rev-vdW-DF2 predicts that a sheet of ZrSn2SSe5 (remark: doubtful) has an electron affinity of 5.91 eV.
revPBE gives PdAu (R-3m) (+1.5% isotropic strain within the (0001) plane) a density of states within about 0.2 eV of the Fermi energy of 0.634 states/eV per atom, an average Fermi velocity of 4.942 10⁵ m/s, an energy difference ΔE with respect to the unstrained lattice of 4.883 meV per atom and an average in-plane normal stress (+ tensile, − compressive) of 2.873 GPa.
PW91 gives LiMg2 (P63/mmc) (ε_[0001] = +2%, uniaxial) an energy difference ΔE with respect to the unstrained lattice of 1.579 meV per atom and an axial stress under uniaxial loading (tensile positive) of 1.225 GPa.
DFT (PBE) gives wurtzite SiGe a wavenumber of the lowest-lying optical phonon at the Brillouin zone centre (negative if imaginary) of 67.44 1/cm.
DFT-LDA gives TaNbC (P3m1) a formation energy from the elements of -0.58 eV/atom.
optB88-vdW gives BaTiS3 (P3m1) a formation energy from the elements of -1.60 eV/atom.
DFT (PBE) predicts that Sc2YAlN4 (C2/m) (on the lattice of Sc2InAlN4) has a nearest-neighbor distance averaged over all atoms of 2.167 Å and a ⟨dNN⟩ (Y site, 6-fold coordination) of 2.305 Å.
GFN1-xTB (tight binding) gives TiW2MoS8 (P3m1) (ε_[11-20] = +1.5%, uniaxial) a volume per atom of 17.2 Å³ per atom.
r2SCAN meta-GGA predicts that ZnSiSb2 (P4/mmm) has a density of states within about 0.2 eV of the Fermi energy of 0.426 states/eV per atom.
DFT (PBE) gives In2GaAlAs4 (Cm) (under +1.5% shear between [100] and [010]) an energy difference ΔE with respect to the unstrained lattice of 0.459 meV per atom and a τ of 0.369 GPa.
DFT-LDA predicts that CrSe2 (P63/mmc) (+1% biaxial strain in the (0001) plane) has an energy difference ΔE with respect to the unstrained lattice of 2.423 meV per atom and an average in-plane normal stress (+ tensile, − compressive) of 2.190 GPa.
PET-OMat-S (machine-learned potential) predicts that a sheet of TaNbS2Se2 (uniaxial ε = +1% along the shortest lattice translation) has an energy difference ΔE with respect to the unstrained lattice of 0.914 meV per atom and a σ2D (uniaxial, tensile positive) of 0.807 N/m.
PET-OMat-S (machine-learned potential) gives Ag2CoMnO4 (I-4m2) an elastic stiffness c44 of 31.00 GPa, a ν (Hill average) of 0.385, an aggregate compressional wave velocity VP of 5.014 km s⁻¹, an isotropic aggregate VS of 2.167 km s⁻¹ and a Debye temperature from elastic wave velocities of 319.8 K.
rSCAN predicts that rutile TiO2 has a volume per atom of 10.4 Å³ per atom. As measured, it has a volume of 10.41 Å³/atom (diffraction).
PET-OMAD-S (machine-learned potential) predicts that Sc2Pb2CP2 (P-6m2) (remark: without LO-TO splitting) has a highest phonon wavenumber at q = 0 (without LO–TO splitting) of 440 1/cm.
r²SCAN+rVV10 predicts that trigonal Se (P3221) (ε_[0001] = -2%, uniaxial) (remark: doubtful: it relaxed to a cell whose proportions differ from the given one's by over 8%) has a volume per atom of 27.1 Å³ per atom. Experimentally, unstrained Se (P3221) has a volume of 27.10 Å³/atom (diffraction).